First-principles data

[DFT-PBEsol] β-PbF2 (remark: without LO-TO splitting): ω_max(Γ) = 248 1/cm; vs measured: highest zone-centre phonon 257 cm⁻¹ (300 K, Raman scattering)
[DFT-PBE] KScHg2F8 (Cm): E_f = -2.45 eV per atom
[PET-OMAD-S (machine-learned potential)] Al3AsSb2 (P3m1), -3% biaxial strain in the (10-10) plane, other dimensions held: lowest q = 0 optical phonon frequency ν_opt (minus sign if imaginary) = 36.93 1/cm
[r²SCANh] CdHgCl4 (P-4m2): calculated VBM–CBM gap = 3.09 eV
[DFT-PBEsol] CdZnSe2 (P3m1), -0.5% biaxial strain in the (0001) plane: V/N = 25.1 Å³/atom
[DFT-PBE] ZnNiO2 (R-3m): maximum site-projected spin moment = 1.569 μ_B
[EAM (force field)] Fe3Ni2 (I4/mmm) (remark: doubtful: it relaxed to a cell whose proportions differ from the given one's by over 8%): V/N = 11.6 Å³/atom
[MACE-MPA-0 (machine-learned potential)] In2ScAlO6 (P4/mmm) (remark: without LO-TO splitting): ω_max(Γ) = 757 1/cm
[r²SCAN+rVV10] ZrSnSe4 (P2/m): DOS within ~0.2 eV of E_F = 0.169 states/eV per atom
[LAK] TaW6Mo (R-3m), +6.75% shear strain between [0001] and [1-100]: DOS within ~0.2 eV of E_F = 0.343 states/eV per atom, strain energy per atom = 34.87 meV atom⁻¹, shear stress component = 9.915 GPa
[PET-OMat-S (machine-learned potential)] BaSrNiWO6 (F-43m): V/N = 13.3 Å³/atom
[MACE-MPA-0 (machine-learned potential)] Ta2WSi6 (C222) (remark: without LO-TO splitting): ω_max(Γ) = 412 1/cm